With PET-MAD-S 1.6+D3(BJ) (machine-learned potential), we obtain for BaAlGaPo$_4$ (I222) an average volume per atom of 37 Å³/atom. With GGA-PBEsol, we obtain for Ca4TeSF4 (C2/m) an average volume per atom of 19 Å³/atom. Calculations on BaCO$_3$ (R3m) ((0001)-plane biaxial strain: +0.5%) with MACE-MPA-0+D3(BJ) (machine-learned potential) yield an average volume per atom of 16 Å³/atom. Experimentally, unstrained BaCO3 (Pnma) has a volume of 15.23 Å³/atom (298 K, diffraction). With r²SCAN0, we obtain for InGaAlVAs$_4$ (Pm) an average volume per atom of 24 Å³/atom. Calculations on CdPt$_5$As (P4/mmm) with TM yield an average volume per atom of 16 Å³/atom. With r²SCAN+SOC, we obtain for HfTiMoCu (P4mm) an average volume per atom of 16 Å³/atom. Calculations on CaAgO$_2$ (C2/m) with vdW-DF2 yield an average volume per atom of 14 Å³/atom. With optPBE-vdW, we obtain for In$_3$Se$_2$SF$_3$ (R32) an average volume per atom of 19 Å³/atom. Calculations on Mo$_3$RuN$_4$ (P$\bar{3}$m1) with DFT-LDA yield an average volume per atom of 10 Å³/atom. Calculations on InY2Ag (P4/mmm) with DFT-LDA yield an average volume per atom of 23 Å³/atom. With BLYP, we obtain for Mg$_4$PtCu (I422) an average volume per atom of 19 Å³/atom. With r²SCAN+SOC, we obtain for Au$_2$Ge$_2$BiSb (Pm) (uniaxial strain ∥ [001]: -1%) an average volume per atom of 23 Å³/atom. With GGA-PBEsol, we obtain for La$_2$NiSi$_3$ (Pmm2) an average volume per atom of 20 Å³/atom. Calculations on HfTiTe4 (P2/m) with r²SCAN+rVV10 yield an average volume per atom of 29 Å³/atom. With GGA-PBEsol, we obtain for CaAu2Se2 (P-3m1) an average volume per atom of 23 Å³/atom. Calculations on Sc$_3$Ag$_2$Zn (P4/mmm) with MACE-MPA-0 (machine-learned potential) yield an average volume per atom of 20 Å³/atom.